Simulation summary

Calculations on Nb3VO8 (space group C222) with r²SCAN (remark: doubtful: it includes the strain energy of another functional's geometry) yield a formation energy of -2.75 eV/atom.
Calculations on zirconium diselenide (space group Fm$\bar{3}$m) with r2SCAN+D3(BJ) yield a formation energy of -1.24 eV/atom.
With RPBE+SOC, we obtain for a 2D sheet of WNbSSe$_{3}$ (remark: doubtful: it includes the strain energy of another functional's geometry) a formation energy of -0.64 eV/atom.
Calculations on NbVN2 (space group P-6m2) with MS2 yield a formation energy of -1.22 eV/atom.
With PET-OMAD-S (machine-learned potential), we obtain for BeSiN2 (space group P-6m2) (remark: doubtful: it includes the strain energy of another functional's geometry) a formation energy of -0.23 eV/atom.
Calculations on Al2TeSe (space group P4/mmm) with PBEsol yield a formation energy of -0.03 eV/atom.
Calculations on copper antimony disulfide (space group P3m1) with PBEsol yield a formation energy of -0.06 eV/atom. When CuSbS2 (Pnma) is measured, the formation enthalpy is -126.9 kJ/mol (powder, 298 K, EMF with a Cu+ solid electrolyte).
With PW91, we obtain for A15 Nb$_{3}$Ga (space group Pm$\bar{3}$n) (remark: doubtful: it includes the strain energy of another functional's geometry) a formation energy of -0.18 eV/atom.
Calculations on MgGeO$_{2}$ (space group P4/nmm) with PBE (remark: doubtful: it includes the strain energy of another functional's geometry) yield a formation energy of -1.66 eV/atom.
With r²SCAN, we obtain for Hf$_{3}$SnO$_{8}$ (space group P$\bar{4}$m2) (remark: doubtful: it includes the strain energy of another functional's geometry) a formation energy of -3.34 eV/atom.
With PBEsol, we obtain for Mg$_{2}$SnO$_{3}$ (space group Immm) (remark: doubtful: it includes the strain energy of another functional's geometry) a formation energy of -2.06 eV/atom.
Calculations on orthorhombic MoNbTa2P4 (space group Pmm2) with PET-OMAD-S (machine-learned potential) yield a formation energy of -0.97 eV/atom.
Calculations on silicon pyrophosphate (space group P6$_{3}$/m) (P63/m starting geometry) with PBE+D3(BJ) yield a formation energy of -2.13 eV/atom.
Calculations on ordered In$_{2}$Te$_{2.5}$S$_{0.5}$ (space group Cm) with r²SCAN yield a formation energy of -0.48 eV/atom.
With r²SCAN, we obtain for ordered CrSe$_{0.5}$Te$_{0.5}$ (space group P4mm) (remark: doubtful: it includes the strain energy of another functional's geometry) a formation energy of -0.05 eV/atom.
Calculations on HfNbN$_{2}$ (space group C2) with SCAN (remark: doubtful: it includes the strain energy of another functional's geometry) yield a formation energy of -1.55 eV/atom.
Calculations on LaBiAl$_{2}$O$_{6}$ (space group R32) with r²SCAN yield a formation energy of -2.93 eV/atom.
Calculations on TiV (space group Cmmm) with PBE yield a formation energy of 0.12 eV/atom.
With PBE, we obtain for TiNbS$_{4}$ (space group Cmmm) (remark: doubtful: it includes the strain energy of another functional's geometry) a formation energy of -1.04 eV/atom.
With optB88-vdW, we obtain for PdIn3 (space group I4/mmm) (remark: doubtful: it includes the strain energy of another functional's geometry) a formation energy of -0.05 eV/atom.
Calculations on MnGe$_{3}$S$_{2}$Se$_{2}$ (space group Imm2) with MACE-MPA-0 (machine-learned potential) yield a formation energy of -0.27 eV/atom.
Calculations on AlBAs$_{2}$ (space group C2/m) with PET-OMAD-S (machine-learned potential) (remark: doubtful: it includes the strain energy of another functional's geometry) yield a formation energy of 0.15 eV/atom.
Calculations on hexagonal CuMgO2 (space group P-6m2) with PBEsol+D3 (remark: doubtful: it includes the strain energy of another functional's geometry) yield a formation energy of -1.60 eV/atom.
Calculations on ordered Sc$_{0.5}$In$_{0.5}$N (space group P$\bar{6}$m2) with PBEsol yield a formation energy of -0.89 eV/atom.
Calculations on RuNbN$_{2}$ (space group Pmm2) with PET-OMAD-S (machine-learned potential) yield a formation energy of -0.39 eV/atom.
With LDA, we obtain for Zn5S4Se (space group Immm) a formation energy of -0.61 eV/atom.
With PBEsol, we obtain for ordered Hg$_{0.125}$Mg$_{0.875}$Te (space group Pm) a formation energy of -0.73 eV/atom.
With PET-OMat-S (machine-learned potential), we obtain for Pb$_{2}$BiPS$_{6}$ (space group C2/m) a formation energy of -0.14 eV/atom.
With PBEsol, we obtain for ordered Ba$_{0.5}$Ca$_{0.5}$NbO$_{3}$ (space group P4/mmm) a formation energy of -2.90 eV/atom.
Calculations on ordered KTa$_{0.5}$Nb$_{0.5}$O$_{3}$ (space group P4/mmm) with SevenNet-0 (machine-learned potential) yield a formation energy of -2.59 eV/atom.
With PBE, we obtain for HfPtSe$_{4}$ (space group P$\bar{3}$m1) (remark: doubtful: it includes the strain energy of another functional's geometry) a formation energy of -0.85 eV/atom.
With PBE, we obtain for Y$_{2}$RhZn (space group P4/mmm) a formation energy of -0.60 eV/atom.